[r2SCAN] Nb3Co2RuSi3 (Amm2): mean atomic volume = 14 A^3/atom
[PBEsol] Cs₂BaZnCdS₄ (Cm): mean atomic volume = 30 A^3/atom
[r2SCAN] Al₅PNAsSb₂ (Cm): mean atomic volume = 21 A^3/atom
[r²SCANh] NaCl-type calcium monoselenide: mean atomic volume = 26 A^3/atom
[PBEsol] intermetallic Ti₈Ta₄CoNi₃ (I4/mmm): mean atomic volume = 15 A^3/atom
[PBEsol+D3(BJ)] LuTeH (P6̄m2): mean atomic volume = 17 A^3/atom
[PBEsol] W₂NiB₂ (tungsten nickel boride) (Immm): mean atomic volume = 10 A^3/atom
[PET-OMat-S (machine-learned potential)] intermetallic NiPt₅Al₂ (I4/mmm): mean atomic volume = 15 A^3/atom
[PET-OMat-S (machine-learned potential)] intermetallic Ca₂AgPdZn (C2/c): mean atomic volume = 23 A^3/atom
[MACE-MPA-0 (machine-learned potential)] intermetallic CoPdAu₂Sn₄ (C2/m): mean atomic volume = 21 A^3/atom
[rev-vdW-DF2] Mo₃WS₄Se₄ (Pm): mean atomic volume = 19 A^3/atom
[PBEsol] scheelite-type LiBiF₄: mean atomic volume = 13 A^3/atom [lab value: volume = 13.25 Å³/atom (diffraction)]
[PBEsol] cesium hexachloroosmate(IV) (Fm3̄m): mean atomic volume = 29 A^3/atom
[HSE06] AgGaSO (I212121): mean atomic volume = 18 A^3/atom
[PET-MAD-S 1.6 (machine-learned potential)] Ti3Ge (Cmcm): mean atomic volume = 16 A^3/atom
[PET-OMat-S (machine-learned potential)] intermetallic TiV₅ (Cmmm): mean atomic volume = 14 A^3/atom
[r2SCAN] intermetallic V₅MoMn₄ (P4/mmm): mean atomic volume = 12 A^3/atom
[PBEsol] intermetallic CaMg₂Cu₄ (I4/mcm): mean atomic volume = 17 A^3/atom
[r2SCAN] BaSrLa₂Cu₂S₆ (Amm2): mean atomic volume = 25 A^3/atom
[r2SCAN] Zr₆Ti₁₂O (zirconium titanium oxide) (R3̄m): mean atomic volume = 19 A^3/atom
[r2SCAN] Lu₃ScIn₂F₁₄ (lutetium scandium indium fluoride) (Imm2): mean atomic volume = 16 A^3/atom
[PET-OMat-S (machine-learned potential)] intermetallic Hf₂Ni (I4/mcm): mean atomic volume = 18 A^3/atom [lab value: volume = 17.95 Å³/atom (diffraction)]
[r²SCAN+rVV10] intermetallic MgHf₂Ir₃ (P4/mmm): mean atomic volume = 16 A^3/atom
[r2SCAN] Ba₂Sn₃O₈ (barium tin oxide) (C2/m): mean atomic volume = 16 A^3/atom